Computed values

When orthorhombic CrGaS2Br2 in Pmm2 is calculated with DFT (LDA), the theoretical widest gap near the Fermi level is 0.217 eV and the theoretical gap between filled and empty levels is 0.217 eV.
We ran rev-vdW-DF2 on 1T-SnS2 and found that its theoretical widest gap near the Fermi level is 1.197 eV and its theoretical gap between filled and empty levels is 1.197 eV. In the lab, it shows a band gap of 2.22 eV (hexagonal, 300 K).
When neutral Hf_Zr in tetragonal ordered Hf0.5Zr0.5O2 in P-4m2 (48-atom cell) is calculated with HSE06@PBE, the theoretical widest gap near the Fermi level is 6.329 eV and the theoretical gap between filled and empty levels is 6.329 eV.
We ran PBEsol0 on a neutral Te interstitial in CdMnTe2 in Cm (32-atom cell) and found that its theoretical widest gap near the Fermi level is 1.286 eV, its theoretical gap between filled and empty levels is 1.286 eV, its net spin moment of the cell is 0.000 μB and its largest spin moment on one atom is 4.430 μB. Measurements on undoped CdMnTe2 (alloy, F-43m) find a band gap of 2.2 eV (293 K, optical absorption edge).
We ran DFT-HSE06 on Cr substituting for W in WMoS4 in P-6m2 (1 in 4) (remark: doubtful) and found that its theoretical widest gap near the Fermi level is 1.224 eV and its theoretical gap between filled and empty levels is 1.224 eV. In experiments on undoped WMoS4 (alloy, P63/mmc), the band gap is 1.4 eV (photoluminescence at ambient conditions).
When triclinic K2WO4 (potassium tungsten oxide) in P-1 is calculated with HSE06@PBE, the theoretical widest gap near the Fermi level is 6.180 eV and the theoretical gap between filled and empty levels is 6.180 eV.
We ran DFT-PBE on tetragonal LiCaSb (lithium calcium antimonide) in P4/nmm (under +1% of biaxial strain in the (001) plane (on the ordered crystal's own axes)) and found that its theoretical widest gap near the Fermi level is 0.836 eV and its theoretical gap between filled and empty levels is 0.836 eV.
When neutral Ge_Mg (site 1 of 2) in rhombohedral ordered MgSn0.5Ge0.5O3 in R3 (40-atom cell) is calculated with HSE06@PBE, the theoretical widest gap near the Fermi level is 2.520 eV and the theoretical gap between filled and empty levels is 2.438 eV.
We ran LAK on neutral V_P in rhombohedral Au3PS3 in R3c (28-atom cell) and found that its theoretical widest gap near the Fermi level is 1.037 eV and its theoretical gap between filled and empty levels is 0.234 eV.
We ran vdW-DF-cx on I_Se (site 1 of 7) in trigonal ordered W0.25Mo0.75S0.25Se1.75 in P3m1 (1 in 21) and found that its theoretical widest gap near the Fermi level is 0.356 eV and its theoretical gap between filled and empty levels is 0.000 eV.
We ran PBE0 on Mg_Ag in orthorhombic AgCdVO4 (silver cadmium vanadium oxide) in Pnma (1 in 4) (remark: doubtful: the moment doesn't fit the electron count, so bands are partly filled on this k-mesh) and found that its theoretical widest gap near the Fermi level is 2.513 eV, its theoretical gap between filled and empty levels is 0.000 eV, its net spin moment of the cell is 0.500 μB and its largest spin moment on one atom is 0.515 μB.
When Bi substituting for Si in MnSiN2 in Pna21 (1 in 8) is calculated with DFT-PBE, the theoretical widest gap near the Fermi level is 0.761 eV and the theoretical gap between filled and empty levels is 0.226 eV. In experiments on undoped MnSiN2 (Pna21), the band gap is 3.5 eV (powder, diffuse reflectance).
When As substituting for Se in Cd2SeTe in P-4m2 (1 in 8) is calculated with DFT-PBEsol, the theoretical widest gap near the Fermi level is 0.205 eV and the theoretical gap between filled and empty levels is 0.000 eV.
We ran PBEsol+D3 on trigonal Mg3Cd3S3Te2Se in P31m and found that its theoretical widest gap near the Fermi level is 0.901 eV and its theoretical gap between filled and empty levels is 0.901 eV.
We ran DFT-PBE on Ge_Sb in rhombohedral ordered AlP0.5Sb0.5 in R3m (1 in 7) and found that its theoretical widest gap near the Fermi level is 0.302 eV and its theoretical gap between filled and empty levels is 0.000 eV.
We ran HSE06@PBE on rhombohedral ordered AlP0.6As0.4 in R3m and found that its theoretical widest gap near the Fermi level is 2.029 eV and its theoretical gap between filled and empty levels is 2.029 eV.